compound & symmetry & case & theory & remark & result & lab value \\
\hline
ordered Ga0.4Al0.6P0.6Sb0.4 & Imm2 & neutral vacancy on the Sb sublattice (VSb), supercell of 30 atoms & hybrid DFT (HSE06) & doubtful & theoretical widest gap near the Fermi level 0.263 eV & - \\
lead cadmium telluride (Pb2Cd5Te7) & P1 & neutral vacancy on the Te sublattice (VTe) (site 1 of 7), supercell of 28 atoms & TM & - & theoretical widest gap near the Fermi level 0.834 eV; theoretical gap between filled and empty levels 0.834 eV & - \\
vanadium cobalt antimonide (V4Co5Sb5) & I-4 & substitutional Zr on the vanadium site (Zr_{V}), 1 of 8 replaced & r2SCAN+rVV10 & - & theoretical widest gap near the Fermi level 0.837 eV; theoretical gap between filled and empty levels 0.000 eV & - \\
M-type LuTaO4 & C2/c & - & HSE12s & - & theoretical widest gap near the Fermi level 6.041 eV; theoretical gap between filled and empty levels 6.041 eV & - \\
Ga3Al19In2Sb24 & P3 & far pair & HISS & - & theoretical widest gap near the Fermi level 1.371 eV; theoretical gap between filled and empty levels 1.371 eV & - \\
H3GaNF3 & C2 & substitutional Zn on the Ga site (ZnGa), 1 of 6 replaced & evGW0@r2SCAN & - & theoretical widest gap near the Fermi level 5.321 eV; theoretical gap between filled and empty levels 4.061 eV & - \\
Al2TeSe4 & I4/m & - & PBEsol+D3(BJ) & - & theoretical widest gap near the Fermi level 1.308 eV; theoretical gap between filled and empty levels 1.308 eV & - \\
Cd3Zn3TeS3Se2 & Cm & neutral Se interstitial, 36-atom cell & hybrid DFT (HSE06) & - & theoretical widest gap near the Fermi level 1.609 eV; theoretical gap between filled and empty levels 1.609 eV & - \\
CoPS & Pmn2_1 & neutral Co antisite on the S site (CoS), supercell of 24 atoms & HISS & doubtful: the run may have ended in a false, metastable or unconverged electronic or spin state & theoretical widest gap near the Fermi level 1.095 eV; theoretical gap between filled and empty levels 1.095 eV; net spin moment of the cell 1 μB; largest spin moment on one atom 1.800 μB & undoped CoPS (pyrite-type derivative, tetragonal): band gap 0.4 eV (298 K) \\
Sr3NBi & P6_3/mmc & - & DD-r2SCANH & - & theoretical widest gap near the Fermi level 1.233 eV; theoretical gap between filled and empty levels 1.233 eV & Sr3NBi (Pm-3m): band gap 0.89 eV (powder, diffuse reflectance) \\
ordered Cd0.5Zn0.5Se0.25Te0.75 & P-4m2 & - & hybrid DFT (HSE06) & - & theoretical widest gap near the Fermi level 1.639 eV; theoretical gap between filled and empty levels 1.639 eV & - \\
BaCa2P2 & P-3m1 & - & PBEsol+D3(BJ) & - & theoretical widest gap near the Fermi level 1.508 eV; theoretical gap between filled and empty levels 1.508 eV & - \\
cadmium zinc sulfide (CdZn6S7) & C2 & neutral vacancy on the S sublattice (VS) (site 1 of 4), supercell of 28 atoms & hybrid DFT (HSE06) & - & theoretical widest gap near the Fermi level 2.874 eV; theoretical gap between filled and empty levels 2.874 eV & - \\
NaBa2O6I & I4/mmm & substitutional F on the O site (FO), 1 of 18 replaced & HSEsol & - & theoretical widest gap near the Fermi level 1.530 eV; theoretical gap between filled and empty levels 1.427 eV; net spin moment of the cell 1 μB; largest spin moment on one atom 0.216 μB & - \\
ordered Cd0.25Zn0.75S0.75Se0.25 & P3m1 & - & DD-r2SCANH & - & theoretical widest gap near the Fermi level 2.324 eV; theoretical gap between filled and empty levels 2.324 eV & - \\
RbC3O3 & C2/m & neutral vacancy on the C sublattice (VC) (site 2 of 2), supercell of 28 atoms & DSH & doubtful & theoretical widest gap near the Fermi level 2.627 eV & - \\
Zn3S2Se & P-4m2 & substitutional Bi on the Se site (BiSe), 1 of 8 replaced & DD-RSH-CAM & doubtful & theoretical widest gap near the Fermi level 0.824 eV; net spin moment of the cell 1 μB & - \\
In4AlPAs4 & Cm & - & vdW-DF-C09 & - & theoretical widest gap near the Fermi level 0.228 eV; theoretical gap between filled and empty levels 0.228 eV & - \\
InAl2BP4 & R3m & - & r2SCAN0+SOC & - & theoretical widest gap near the Fermi level 1.692 eV; theoretical gap between filled and empty levels 1.692 eV & - \\
BaCu2GeS3Se & P1 & neutral Se vacancy, 32-atom cell & LC-ωPBE+SOC & - & theoretical widest gap near the Fermi level 6.591 eV; theoretical gap between filled and empty levels 6.591 eV & - \\
scheelite-type BaMoO4 & I41/a & Mg substituting for Mo, 1 in 4 & hybrid DFT (HSE06) & doubtful: the result may owe much to the strain of another method's geometry & theoretical widest gap near the Fermi level 2.382 eV; theoretical gap between filled and empty levels 2.382 eV; net spin moment of the cell 2 μB; largest spin moment on one atom 0.500 μB & undoped BaMoO4 (scheelite, I41/a): optical gap 4.5 eV (powder, ball-milled 5 h at 500 rpm, crystallite size 24 nm, UV-Vis absorption) \\
ordered Rb0.5K0.5C & Pnma & substitutional Ba on the Rb site (BaRb), 1 of 8 replaced & HSE12 & - & theoretical widest gap near the Fermi level 4.152 eV; theoretical gap between filled and empty levels 0.690 eV; net spin moment of the cell 1 μB; largest spin moment on one atom 0.143 μB & - \\
Zn3Se2Te & C222 & substitutional In on the Zn site (InZn) (next to 3 Se and 1 Te), 1 of 12 replaced & DFT (PBEsol) & - & theoretical widest gap near the Fermi level 0.608 eV; theoretical gap between filled and empty levels 0.000 eV & - \\
wurtzite GaP & P63mc & Cl substituting for P, 1 in 18 & r2SCAN+SOC & - & theoretical widest gap near the Fermi level 1.234 eV; theoretical gap between filled and empty levels 0.000 eV & GaP (wurtzite, P63mc): band gap 2.13 eV (nanostructure, 4 K) \\
ordered Mg0.5Cd0.25Zn0.25Te & I-42m & substitutional Cu on the Cd site (CuCd), 1 of 4 replaced & DFT (r2SCAN) & - & theoretical widest gap near the Fermi level 1.948 eV; theoretical gap between filled and empty levels 0.000 eV & - \\
NaFeS2O8 & C2/m & - & DD-PBE0 & not the ground state & theoretical widest gap near the Fermi level 4.092 eV; theoretical gap between filled and empty levels 4.092 eV; largest spin moment on one atom 4.219 μB & - \\
hafnium oxide (HfO2) & P4_2/nmc & substitutional Co on the Hf site (CoHf), doped with 12.5% cobalt & hybrid DFT (HSE06) & - & theoretical widest gap near the Fermi level 2.637 eV; theoretical gap between filled and empty levels 2.388 eV; net spin moment of the cell 5 μB; largest spin moment on one atom 3.313 μB & undoped HfO2 (phase not stated): band gap 5.68 eV (approximate value) \\
delafossite LaCuO2 & R-3m & Te substituting for Cu, 12.5% Te & hybrid DFT (HSE06) & - & theoretical widest gap near the Fermi level 2.637 eV; theoretical gap between filled and empty levels 0.000 eV; net spin moment of the cell 1 μB; largest spin moment on one atom 0.434 μB & - \\
cesium gallium selenide (CsGaSe2) & C2 & neutral vacancy on the Cs sublattice (VCs), supercell of 32 atoms & DFT (LDA) & - & theoretical widest gap near the Fermi level 2.265 eV; theoretical gap between filled and empty levels 0.000 eV & - \\
magnesium cadmium zinc selenide (MgCdZnSe3) & P3m1 & - & hybrid DFT (HSE06) & - & theoretical widest gap near the Fermi level 2.055 eV; theoretical gap between filled and empty levels 2.055 eV & - \\
BaSrNCl & R3m & substitutional Pb on the Sr site (PbSr), 1 of 7 replaced & DD-r2SCANH & - & theoretical widest gap near the Fermi level 3.027 eV; theoretical gap between filled and empty levels 3.027 eV & - \\
stibioclaudetite (SbAsO3) & P21/c & - & rVV10 & - & theoretical widest gap near the Fermi level 3.171 eV; theoretical gap between filled and empty levels 3.171 eV & - \\